With r²SCAN, we obtain for Ca2PdAu3Al4 (space group P-4m2, no. 115) a modulus of elasticity in shear of 23.5 GPa, an elastic modulus (E) of 64.7 GPa, a Poisson's ratio of 0.38, a mass per unit volume of 7.44 g/cm³, a B of 86.8 GPa and an A^U of 1.6.
With r²SCAN, we obtain for IrCu2Zn (space group P4/mmm, no. 123) a principal EFG component Vzz at the Cu site of 3.98 ×10²¹ V/m², a η of the EFG at Cu of 0.34, a Cu quadrupolar coupling constant CQ (absolute value) of 21.2 MHz, a highest-frequency Cu NQR line of 10.8 MHz, a principal EFG component Vzz at the Zn site of 5.78 ×10²¹ V/m² and a η of the EFG at Zn of 0.00.
Calculations on La3Pt4In4 (space group Immm, no. 71) with r²SCAN yield an electron occupation of the 5s subshell per indium atom of 1.1, an EF-referenced center of mass of the occupied In 5s partial DOS of -5.97 eV, an electron occupation of the 5p subshell per indium atom of 2.0 and an EF-referenced center of mass of the occupied In 5p partial DOS of -3.04 eV.
Measurements on MoO3 (orthorhombic alpha-MoO3, Pnma) find a smallest direct gap of 3.2 eV (nanostructure, diffuse reflectance spectroscopy) and a band gap of 3.2 eV. Calculations on molybdic anhydride (space group P-1, no. 2) with HSE yield a calculated smallest direct band-gap energy Eg,dir of 2.91 eV and a bandgap calculated with spin–orbit coupling (SOC) of 2.91 eV.
Calculations on Rb2PaS3 (space group C2/m, no. 12) with r²SCAN+rVV10 yield a first-neighbor distance r(Pa–S) of 2.78 angstrom and a first-neighbor distance r(Rb–S) of 3.15 angstrom.
Calculations on C10H15NO2S (space group P21, no. 4) with r²SCAN+rVV10 yield a S quadrupolar coupling constant CQ (absolute value) of 5.60 MHz and a highest-frequency S NQR line of 2.87 MHz.
With r²SCAN+U+rVV10 shifted to the HSE06 gap, we obtain for MoI3 (space group P63/mcm) a static refractive index n(0) of 2.32, an optical permittivity ε_opt of 5.39, an optical constant n at 589 nm of 2.50, a Δn (long-wavelength limit) of 0.135, a birefringence value (Δn) at λ = 589 nm of 0.173 and an Abbe number of 8.2.
Calculations on BaRhAs (space group P213, no. 198) with r²SCAN+rVV10 yield a reflectance at a wavelength of 450 nm of 49 %, a reflectance at a wavelength of 550 nm of 49 %, a reflectance at a wavelength of 633 nm of 49 % and a reflectance at a wavelength of 650 nm of 48 %.
With r²SCAN, we obtain for BaMg2NiZn (space group P4/mmm, no. 123) a real part ε1 of the complex permittivity for 633 nm light of 8.5 and an imaginary dielectric function ε2(633 nm) of 17.
With r²SCAN, we obtain for Sr3Cu2Sc2O5S2 (space group I4/mmm, no. 139) a bulk modulus of 100 GPa.
Calculations on NdIrIn2 (space group Cmcm, no. 63) with r²SCAN yield a modulus of elasticity in shear of 32.1 GPa, an elastic modulus (E) of 86.6 GPa, a Poisson's ratio of 0.35, a mass per unit volume of 10.3 g/cm³, a B of 94.4 GPa and an A^U of 1.7.
Calculations on Sc5Zn4Ga (space group P4/mmm) with r²SCAN yield a real part ε1 of the complex permittivity for 633 nm light of 0.45 and an imaginary dielectric function ε2(633 nm) of 21.
Calculations on CuZnGa (space group Pnma, no. 62) with r²SCAN yield an ε2^inter(3 eV) of 14 and an ε2^inter(5 eV) of 5.2.
Calculations on LaMnAl11 (space group C2/m, no. 12) with r²SCAN yield a bulk modulus of 83 GPa.
Calculations on BaCu4TiO(PO4)4 (space group P4212, no. 90) with r²SCAN+U yield an average spin moment per Cu atom including induced moments of 1 Bohr magnetons.
Calculations on Cs2RbUCl6 (space group Pmmn, no. 59) with r²SCAN+U shifted to the HSE06 gap yield a refractive index along the a axis at 589 nm of 1.65, an index of refraction along b at a wavelength of 589 nm of 1.64 and a refractive index for 589 nm light polarised parallel to the c-axis of 1.64.
Calculations on Ca2AgSn (space group Fm-3m, no. 225) with r²SCAN yield a bare Drude plasma energy of 4.08 eV, a lowest plasmon energy of 11.11 eV, an interband absorption onset energy of 0.47 eV, a negative of the ratio of the real to the imaginary part of the permittivity at 633 nm of 0.05, a solar absorptance αs (opaque) of 47 % and a fraction of daylight transmitted by a 10-nm-thick film of 31 %.
Calculations on FePd6Au2 (space group C2/m, no. 12) with r²SCAN yield a Fe 3d partial density of states at the Fermi level per eV per Fe atom of 0.49, a Pd 4d partial density of states at the Fermi level per eV per Pd atom of 0.58 and an Au 5d partial density of states at the Fermi level per eV per Au atom of 0.13.
With r²SCAN, we obtain for Ra2NdPtO6 (space group Fm-3m, no. 225) a local magnetic moment on Pt excluding 4f moments of 0.34 Bohr magnetons and a local magnetic moment on O excluding 4f moments of 0.09 Bohr magnetons.
With r²SCAN, we obtain for LaPtZn2 (space group Cmcm) a density of states at the Fermi energy including spin-orbit interaction of 0.42 per eV per atom and an E_coh (SOC) of 3.74 eV atom⁻¹.
Calculations on Ba2Ag3GaAl4 (space group P-4m2, no. 115) with r²SCAN yield an average volume per atom of 23.5 Å^3/atom.
With r²SCAN+U+rVV10, we obtain for Hg3MnO2F6 (space group P-3m1, no. 164) a largest local spin moment inside an integration sphere of 2.52 Bohr magnetons.
Calculations on KLiBiF6 (space group P-31c, no. 163) with r²SCAN yield an avg. Bader vol. (K) of 20.8 Å^3, an avg. Bader vol. (Li) of 3.0 Å^3, an avg. Bader vol. (Bi) of 15.0 Å^3 and an avg. Bader vol. (F) of 17.6 Å^3.
Calculations on CaBi2S4 (space group Pnma, no. 62) with r²SCAN+rVV10 yield an electron DOS effective mass of 1.5 m_e, a NC (300 K) of 4.4e+19 cm⁻³, a CB1–CB2 separation of 0.00 eV, a hole effective mass of 0.90 m_e, a DOS effective mass m*_DOS (holes) of 1.8 m_e and an effective density of states at the valence band edge at 300 K of 5.9e+19 cm⁻³.